MACE-MPA-0 (machine-learned potential) predicts that B2 IrAl (at 4 gigapascals) (remark: without LO-TO splitting) has a highest phonon wavenumber at q = 0 (without LO–TO splitting) of 270 cm⁻¹.
HSE06+D3 gives CO₂ (Pbcn) (biaxially strained by -2.25% in the (100) plane, cell otherwise fixed) (remark: without LO-TO splitting) a highest phonon wavenumber at q = 0 (without LO–TO splitting) of 2468 cm⁻¹. When CO2 (alpha-CO2 (cubic), Pa-3) is measured, the highest zone-centre phonon is 2344 cm⁻¹ (film, 65 K, infrared transmission spectroscopy).
GGA-PBEsol predicts that TiVGe₂ (Pmm2) (remark: without LO-TO splitting) has a highest phonon wavenumber at q = 0 (without LO–TO splitting) of 347 cm⁻¹.
AM05 gives MgZnSeTe (R3m) (remark: without LO-TO splitting) a highest phonon wavenumber at q = 0 (without LO–TO splitting) of 307 cm⁻¹.
r²SCAN gives AlBN₂ (R3m) (cell parameters taken from GaBN₂) (remark: without LO-TO splitting) a highest phonon wavenumber at q = 0 (without LO–TO splitting) of 965 cm⁻¹.
HSE gives HfCuSn (P6₃/mmc) (remark: without LO-TO splitting) a highest phonon wavenumber at q = 0 (without LO–TO splitting) of 214 cm⁻¹.
MACE-MPA-0 (machine-learned potential) predicts that Co₄PtCu₄ (I4/mmm) (remark: without LO-TO splitting) has a highest phonon wavenumber at q = 0 (without LO–TO splitting) of 229 cm⁻¹.
GGA-PBEsol predicts that Ba₂NiO₃F (P4/nmm) (remark: without LO-TO splitting) has a highest phonon wavenumber at q = 0 (without LO–TO splitting) of 511 cm⁻¹.
GGA-PBEsol predicts that CsRbNaYCl₆ (F4̄3m) (biaxially strained by -2.4% in the (001) plane, cell otherwise fixed) (remark: without LO-TO splitting) has a highest phonon wavenumber at q = 0 (without LO–TO splitting) of 308 cm⁻¹.
SevenNet-0 (machine-learned potential) gives Li₃Au₈ (C2/m) (remark: without LO-TO splitting) a highest phonon wavenumber at q = 0 (without LO–TO splitting) of 315 cm⁻¹.
PET-OMAD-S+D3(BJ) (machine-learned potential) gives Ga₂SeTe₂ (Imm2) (remark: without LO-TO splitting) a highest phonon wavenumber at q = 0 (without LO–TO splitting) of 266 cm⁻¹.
GGA-PBEsol predicts that Sr₂AuO₂I (R3̄m) (remark: without LO-TO splitting) has a highest phonon wavenumber at q = 0 (without LO–TO splitting) of 591 cm⁻¹.